With r2SCAN, we obtain for Ag$_2$RuZr in #123 a volume of 16.9 Å^3/atom.
Calculations on NiTa in #123 with AM05 yield a volume of 13.7 Å^3/atom.
With PET-OMat-S (machine-learned potential), we obtain for WNi6Zn in P4/mmm (-1% biaxial strain in the (001) plane) a volume of 11.5 Å^3/atom.
With PBEsol, we obtain for PtNb$_2$ in #129 a volume of 16.8 Å^3/atom.
With HSE03+SOC, we obtain for Mo4AlPt3 in Amm2 a volume of 15.0 Å^3/atom.
Calculations on GaAlB2Sb4 in Pmm2 (+3% biaxial strain in the (001) plane) with HSE06 yield a volume of 24.1 Å^3/atom.
With PET-OMat-S (machine-learned potential), we obtain for CdMgO$_2$ in #160 (+2.4% (0001) biaxial strain) a volume of 15.0 Å^3/atom.
Calculations on PbGe7 in P3m1 with PET-MAD-S 1.6 (machine-learned potential) yield a volume of 25.3 Å^3/atom.
As measured, unstrained BaNb2O6 (P21/c) has a volume of 13.86 Å³/atom (diffraction). Calculations on barium metaniobate in #12 ([001] axis strained uniaxially by -1.6%) with HISS+SOC yield a volume of 15.3 Å^3/atom.
Calculations on Mg2STe in P3m1 (-2% uniaxial strain along [0001]) with PET-OMat-S (machine-learned potential) yield a volume of 28.2 Å^3/atom.
With r2SCAN, we obtain for AlTa$_2$ZrC$_2$ in #194 a volume of 13.9 Å^3/atom.
With PBEsol, we obtain for CsRbCu4V2S8 in Pm a volume of 22.6 Å^3/atom.